## YbPb3, (111)-oriented film, ~8 Å thick, outermost Pb replaced by Sn
DFT-HSE06 results
calculated band gap: 0.00 eV

## Ti2CSb in R-3m
LDA (VWN) results
calculated band gap: 0.00 eV

## BaO6Cl2 in Fdd2
DFT-HSE06 results
calculated band gap: 7.28 eV

## NaLiZnSe2(0 0 1) slab in C2/m, 7.9 Å thin film
DFT-HSE06 results
calculated band gap: 2.76 eV

## Ag4TeO5 in I4/m
HISS results
calculated band gap: 1.41 eV

## Ti4SnTe8(0 0 1) slab in F-43m, 5.6 Å thin film
PBEsol+DMFT results
calculated band gap: 0.00 eV

## Ta2AlC in R3m, (11-20) surface, 4.6 Å film
DFT-HSE06 results
calculated band gap: 0.00 eV
experimental value: bulk Ta2AlC (211 MAX phase, P63/mmc): band gap = 0 eV (a metal, no gap)

## In2CrTeO8(0 1 0) slab in Cmmm, 10.3 Å thin film
DFT-HSE06 results
calculated band gap: 1.53 eV

## Ti5Te4(1 1 0) slab in I4/m, 21.4 Å thin film
DFT-PBEsol results
calculated band gap: 0.00 eV

## Ni3Cu(1 0 0) slab in Imm2, 6.1 Å thin film
DFT-HSE06 results
calculated band gap: 0.00 eV

## Sb2Te3Se2 in Cm
GW (G0W0@r2SCAN) results
remark: doubtful
calculated band gap: 0.47 eV

## BeAg2SiTe4 in I-4
LAK results
calculated band gap: 1.44 eV

## Ti4SbN2S in P-6m2
r2SCAN+D3(BJ) results
calculated band gap: 0.00 eV

## SrPt2InSb in P21/m, (100) surface, 9.4 Å film
DFT-HSE06 results
calculated band gap: 0.00 eV

## half-Heusler ScNiSb(1 1 0) slab, 12.8 Å thin film
DFT-HSE06 results
calculated band gap: 0.47 eV
experimental value: bulk ScNiSb (F-43m): band gap = 0.38 eV (Arrhenius fit of resistivity)

## Ta2Co3Sn in P63/mmc, (10-10) surface, 8.6 Å film
DFT-r2SCAN results
calculated band gap: 0.00 eV

## ordered Mg0.6Hg0.4S0.2Te0.8 in Cm
DFT-HSE06 results
calculated band gap: 0.48 eV

## CaTcF6 in Fm-3m, (110) surface, 8.8 Å film
HISS+SOC results
calculated band gap: 0.00 eV

## SrSn2Te3 in C2/m, (010) surface, 13.7 Å film
DFT-r2SCAN results
calculated band gap: 0.36 eV

## Mn2Fe5Co in I4mm
DFT-HSE06 results
calculated band gap: 0.00 eV

## YGaSe2 in R-3m
DFT-HSE06 results
calculated band gap: 1.13 eV

## Y6Rh5Ga(0 0 1) slab in Immm, 7.2 Å thin film
DFT-HSE06 results
calculated band gap: 0.00 eV

## ordered MgSe0.25Te0.75(11-20) slab in R3m, 6.7 Å thin film
DFT-HSE06 results
calculated band gap: 3.16 eV

## La4InGa3 in R-3m, (11-20) surface, 13.3 Å film
DFT-HSE06 results
calculated band gap: 0.00 eV

## TaAuAg in P4/nmm, (110) surface, 6.0 Å film
DFT-HSE06 results
calculated band gap: 0.00 eV

## Li2AlGaTe4 in I-4
GW (G0W0@PBE) results
calculated band gap: 2.68 eV

## Ca3In3Sn2 in Cmcm
HISS results
calculated band gap: 0.00 eV

## AcZnAsO(1 0 1) slab in P4/nmm, 11.3 Å thin film
DFT-HSE06 results
calculated band gap: 1.56 eV

## PtPS in P213
sX-LDA results
calculated band gap: 0.00 eV

## K2SrZn2Se2S2 in Cm
LAK results
calculated band gap: 2.38 eV

## ordered Mg0.25Cd0.25Zn0.5Te0.625Se0.375 in Pm
DFT-PBEsol results
calculated band gap: 0.76 eV

## Cs2SnBrI3(1 0 0) slab in Immm, 14.4 Å thin film
HISS results
calculated band gap: 1.92 eV